Task: estimate the DFT (r2SCAN) result for WO3 [P4/nmm] (remark: doubtful).
Answer: unit-cell edge length c 3.949 Å
Experimentally, it has a = 5.303, c = 3.935 Å (diffraction).